formula & symmetry & case & functional & remark & result & measured \\
\hline
CaY₅Ru₄ & No. 123 & - & MACE-MPA-0 (machine-learned potential) & without LO-TO splitting & ω_max(Γ) 180 cm⁻¹ & - \\
Te & No. 221 & (311) slab, film thickness 9.5 Å & MS2 & doubtful & density of electronic states g(E) within roughly 0.2 eV on either side of the Fermi level 0.395 states/eV per atom & - \\
TaRhNiCu & No. 119 & (100) slab, film thickness 7.6 Å & SevenNet-l3i5 (machine-learned potential) & - & surface formation energy 1.8 J m-2 & - \\
L12 VPd₃ & - & Ti atom occupying a vanadium lattice site (Ti_V), substitution level 1/8 & DFT-PBEsol & - & density of electronic states g(E) within roughly 0.4 eV on either side of the Fermi level 0.940 states/eV per atom; spin polarisation of the electronic states near the Fermi level 74.79 %; total magnetic moment per cell 8.471 Bohr magnetons; maximum site-projected spin moment 1.427 Bohr magnetons & - \\
RuSbAs & No. 14 & (110) slab, film thickness 12.4 Å & HISS+SOC & doubtful: it includes the strain energy of another functional's geometry & surface formation energy 1.7 J m-2 & - \\
MgAu₂Sn & No. 123 & - & DFT (LDA) & - & density of electronic states g(E) within roughly 0.4 eV on either side of the Fermi level 0.334 states/eV per atom & - \\
La₄GeSb & No. 11 & - & MS-B86bl & doubtful: it includes the strain energy of another functional's geometry & E_form -0.7 eV/atom & - \\
TiMoMn₄ & No. 216 & Cu atom occupying a Mn lattice site (Cu_Mn), substitution level 1/16 & DFT (r2SCAN) & - & density of electronic states g(E) within roughly 0.4 eV on either side of the Fermi level 1.230 states/eV per atom & - \\
La3Co & Pnma & (001) surface, 13.0 Å film & hybrid DFT (HSE06) & - & computed energy gap 0.0 eV & bulk La3Co (Pnma): band gap 0 eV (a metal, no gap) \\
Hf₃Se₄ & No. 2 & - & DFT (r2SCAN) & - & V/N 22 Å3/atom & - \\
TiCoAl₄ & No. 38 & - & v2-sregTM & - & density of electronic states g(E) within roughly 0.4 eV on either side of the Fermi level 0.558 states/eV per atom & - \\
Co₂PtNi₃ & No. 38 & (010) slab, film thickness 7.7 Å & HSEsol & doubtful: the run may have ended in a false, metastable or unconverged electronic or spin state & WF 4.4 eV & - \\
Ir₂RhAl₈ & - & (001) thin film, thickness ≈ 11 Å, indices referred to the ordered cell, Ti substituted for the outermost Al & DFT (r2SCAN) & doubtful & WF 4.4 eV & - \\
Sr₂Pd₄CuGe₃ & No. 115 & - & HSEsol & - & density of electronic states g(E) within roughly 0.4 eV on either side of the Fermi level 0.436 states/eV per atom & - \\
Ca₂MgZn₃ & No. 166 & neutral interstitial Ca (Caᵢ), 24-atom simulation cell & DFT (r2SCAN) & - & maximum displacement of a host atom from its unrelaxed position 1.550 Å & - \\
InAlS₂ & No. 12 & (110) slab, film thickness 5.1 Å & DFT (LDA) & - & CBM depth below vacuum 3.1 eV & - \\
Ta₂WSe₄Te₂ & No. 156 & As atom occupying a Se lattice site (As_Se) (site 2 of 4), substitution level 1/16 & rVV10 & doubtful: the cell's symmetry or starting geometry may have kept it from a lower structure & density of electronic states g(E) within roughly 0.4 eV on either side of the Fermi level 0.611 states/eV per atom & - \\
Cu₃Si & No. 59 & Ag atom occupying a Cu lattice site (Ag_Cu) (site 1 of 2), substitution level 1/24 & optB86b-vdW & doubtful: it includes the strain energy of another functional's geometry & ΔE_sub 0.7 eV & - \\
AgF₂ & - & (010) thin film, ~11 Å thick & DFT-PBEsol & - & WF 7.3 eV & - \\
Y₅HfP₆ & No. 12 & S atom occupying a P lattice site (S_P) (site 1 of 2), substitution level 1/18 & DFT (r2SCAN) & doubtful: the average over energy may be far from the value at the Fermi level itself, and can even change the other way & density of electronic states g(E) within roughly 0.4 eV on either side of the Fermi level 0.195 states/eV per atom & - \\
Ta₂V₆Pd & No. 71 & - & DFT-PBEsol & - & density of electronic states g(E) within roughly 0.4 eV on either side of the Fermi level 1.016 states/eV per atom; enthalpy of mixing ΔH_mix from the I4/mmm end members Ta₈Pd and V₈Pd 16.62 meV atom⁻¹ & - \\
K₃Nb₂BiO₉ & No. 164 & - & hybrid DFT (HSE06) & - & computed width of the largest electronic gap close to EF 2.592 eV; computed HOMO-LUMO gap 2.592 eV & - \\
Rh₃Sn₄ & No. 166 & (101̄1) slab, film thickness 10.5 Å & DFT-PBEsol & - & WF 4.3 eV & - \\
RbBeF₃ & No. 19 & - & DFT-PBEsol & - & polycrystalline shear modulus in the Voigt-Reuss-Hill approximation 10.99 GPa; polycrystalline Young's modulus (Hill) 27.96 GPa; Poisson's ratio (Voigt–Reuss–Hill average) 0.272; polycrystalline longitudinal sound velocity 3.383 km s⁻¹; vt (polycrystal) 1.893 km s⁻¹ & - \\
beta-InSe & P63/mmc & - & r²SCAN-L & - & computed width of the largest electronic gap close to EF 0.800 eV; computed HOMO-LUMO gap 0.800 eV & band gap 1.27 eV (300 K, optical absorption) \\
Mg₅AgZn₂ & No. 69 & Al atom occupying a Zn lattice site (Al_Zn), substitution level 1/8 & rVV10 & - & density of electronic states g(E) within roughly 0.4 eV on either side of the Fermi level 0.343 states/eV per atom & - \\
BeCdSe₂ & No. 33 & I atom occupying a Se lattice site (I_Se) (site 1 of 2), substitution level 1/16 & DFT (r2SCAN) & - & lattice parameter a 6.776 Å; b-axis lattice constant 8.130 Å; cell parameter along the c axis 6.619 Å; mean dopant-site bond length (CN = 2) 2.576 Å; atomic volume change ΔΩ/Ω0 2.525 % & - \\
Sn₂PtS₆ & No. 148 & atomically thin sheet, layer count 1 & HSE06+D3 & - & CBM depth below vacuum 4.3 eV & - \\
RhCu₂ & No. 164 & Ag atom occupying a Rh lattice site (Ag_Rh), substitution level 1/9 & DFT-PBEsol & - & ΔE_sub 0.5 eV & - \\
MgSc₂Au₂ & No. 127 & (100) slab, film thickness 7.6 Å & r²SCAN+D3(BJ) & - & WF 3.7 eV & - \\
CaPtF₆ & No. 148 & Lu atom occupying a Ca lattice site (Lu_Ca), substitution level 1/4 & DFT-PBEsol & - & computed width of the largest electronic gap close to EF 1.606 eV; computed HOMO-LUMO gap 0.000 eV & - \\
Zn3Al & I4/mmm & Ge substituting for Al, 1 in 8 & AM05 & doubtful: it includes the strain energy of another functional's geometry & ΔE_sub 0.3 eV & - \\